DFT-PBEsol predicts that Hf2Ta2WC5 (Imm2) has a V/N of 11.3 A^3/atom.

PET-MAD-S 1.6+D3(BJ) (machine-learned potential) gives MgZnO2 (P3m1) a V/N of 11.7 A^3/atom.

PET-MAD-S 1.6 (machine-learned potential) gives Cd4TeS3 (P-43m) a V/N of 27.6 A^3/atom.

SevenNet-0 (machine-learned potential) predicts that Si3GeO8 (P-4m2) has a V/N of 18.2 A^3/atom.

rev-vdW-DF2 gives Si3C5 (Cm) a V/N of 11.6 A^3/atom.

MACE-MPA-0 (machine-learned potential) gives MnP-type CoAs a V/N of 13.5 A^3/atom. Experiment gives CoAs (Pnma) a volume of 13.52 Å³/atom (diffraction).

EAM (force field) predicts that L10 AuAg (P4/mmm) has a V/N of 16.8 A^3/atom.

DFT (LDA) gives rock-salt TaC a V/N of 10.7 A^3/atom. Measurements on TaC (Fm-3m) find a volume of 11.04 Å³/atom (diffraction).

DFT-PBE gives cubic BaZrO3 (Pm-3m) a V/N of 15.1 A^3/atom. Measurements on it find a volume of 14.73 Å³/atom (diffraction).

MACE-MPA-0 (machine-learned potential) predicts that Ag2Ni3Sn2 (C2/m) has a V/N of 17.7 A^3/atom.

rigid-ion Morse (force field) gives Ba2SrTi3O9 (P-3m1) a V/N of 12.6 A^3/atom.

vdW-DF-C09 gives Nb3In (Pm-3n) a V/N of 18.3 A^3/atom. In the lab, it shows a volume of 18.64 Å³/atom (diffraction).

DFT-PBEsol predicts that AuSn2Sb2 (Aea2) has a V/N of 25.4 A^3/atom.

MACE-MPA-0+D3(BJ) (machine-learned potential) predicts that M-YTaO4 (C2/c) has a V/N of 12.4 A^3/atom. In the lab, YTaO4 (P2/c) shows a volume of 12.22 Å³/atom (diffraction).

SevenNet-0 (machine-learned potential) gives NbVC (P21/m) a V/N of 12.9 A^3/atom.

DFT-PBEsol predicts that In3AsSb2 (P3m1) has a V/N of 32.5 A^3/atom.